AgCaPO4 [I-4, No. 82]
functional: DFT-r2SCAN
lowest optical phonon at the zone centre (negative if imaginary): 68.90 cm⁻¹
mean electronic relative permittivity: 2.644
long-wavelength refractive index (mean over directions): 1.626
birefringence (extraordinary less ordinary index): -0.015

AlCu [Pmma, No. 51], at the lattice parameters of AgAl
functional: revTPSS
density of states within about 0.4 eV of the Fermi level: 0.294 states/eV per atom

AlFe3 [Fm-3m, No. 225], +2% (001) biaxial strain
functional: DFT (LDA)
remark: doubtful: the run may have ended in a false, metastable or unconverged electronic or spin state
largest spin moment on one atom: 2.057 μB
measured: unstrained AlFe3 (Fm-3m): ordered moment 1.5 μB (for Fe)

InAgSTe [I2_12_12_1, No. 24]
functional: DFT-PBEsol
elastic Debye temperature: 175.6 K

chalcopyrite MgGeAs2, P = 1.5 GPa
functional: MS-PBEl
volume: 24.6 Å³/atom

AlIn3NP3 [Cm, No. 8], +5.4% [001]/[010] shear strain
functional: DFT-r2SCAN
remark: without LO-TO splitting
top optical phonon: 498 cm-1

Sb2S2Te [R-3m, No. 166], +0.75% (0001) biaxial strain
functional: HSE06+D3(BJ)
calculated smallest direct gap: 1.241 eV

Pt2Pd3Cu [P4/mmm]
functional: vdW-DF3-opt1
calculated band gap: 0.00 eV